[DFT (LDA)] Al3B4N6As (space group R3m), Ge substituting for B (site 1 of 4), 25% Ge: density of states within about 0.4 eV of the Fermi level = 0.170 states/eV per atom
[BEEF-vdW] Sc5ZrSb6 (space group C2/m), neutral Sc vacancy (site 3 of 3), 48-atom cell: density of states within about 0.4 eV of the Fermi level = 0.280 states/eV per atom
[DFT (r2SCAN)] L10 FeNi (space group P4/mmm): density of states within about 0.4 eV of the Fermi level = 0.627 states/eV per atom, spin polarisation near the Fermi level = -57.16 %, largest spin moment on one atom = 2.955 μB; vs experiment: FeNi (alloy, Fm-3m): ordered moment = 2.6 μB (for Fe, neutron diffuse scattering)
[AM05] CoPdNi (space group P3m1), Au substituting for Ni (site 3 of 4), 25% Au: density of states within about 0.4 eV of the Fermi level = 1.122 states/eV per atom, spin polarisation near the Fermi level = -57.11 %, net spin moment of the cell = 9.949 μB, largest spin moment on one atom = 1.841 μB
[TASK] Rh7Ru (space group Fm-3m), neutral V(Rh) defect (next to 12 Rh), 32-atom cell: density of states within about 0.4 eV of the Fermi level = 1.280 states/eV per atom
[DFT (PBEsol)] Al3AgNiPt (space group P3m1): density of states within about 0.4 eV of the Fermi level = 0.361 states/eV per atom
[vdW-DF2] Y2Pt3PdGa4 (space group P-4m2), neutral Y vacancy, 30-atom cell: density of states within about 0.4 eV of the Fermi level = 0.569 states/eV per atom
[r2SCAN+SOC] Cu2BaSb2 (space group P4/nmm): density of states within about 0.4 eV of the Fermi level = 0.304 states/eV per atom
[hybrid DFT (HSE06)] PtIrMg4Si2 (space group P-6m2): density of states within about 0.4 eV of the Fermi level = 0.130 states/eV per atom
[DFT (r2SCAN)] Ni6PtFe7 (space group P4/mmm): density of states within about 0.4 eV of the Fermi level = 0.624 states/eV per atom, spin polarisation near the Fermi level = -55.02 %, largest spin moment on one atom = 2.938 μB
[hybrid DFT (HSE06)] Zn4Pt3La2Mg (space group P-4m2): density of states within about 0.4 eV of the Fermi level = 0.434 states/eV per atom
[DFT (PBEsol)] Mo2C (space group P-31m), N(C) defect (site 1 of 2), 1 in 9: density of states within about 0.4 eV of the Fermi level = 0.663 states/eV per atom
[DFT (PBEsol)] BaLa8Ir4 (space group C2/m): density of states within about 0.4 eV of the Fermi level = 0.918 states/eV per atom
[DFT (PBEsol)] InAl5P4Sb2 (space group P3m1), neutral In-on-P antisite (site 4 of 4), 48-atom cell: density of states within about 0.4 eV of the Fermi level = 0.158 states/eV per atom
[rev-vdW-DF2] 1T-CrTe2 (space group P-3m1), neutral V(Cr) defect, 27-atom cell: density of states within about 0.4 eV of the Fermi level = 0.646 states/eV per atom, spin polarisation near the Fermi level = 33.51 %, net spin moment of the cell = 18.11 μB, largest spin moment on one atom = 2.681 μB
[DFT (PBEsol)] Ti4Hf3N7 (space group R-3m), Pb(Hf) defect (site 2 of 2), 11.1% Pb: density of states within about 0.4 eV of the Fermi level = 0.364 states/eV per atom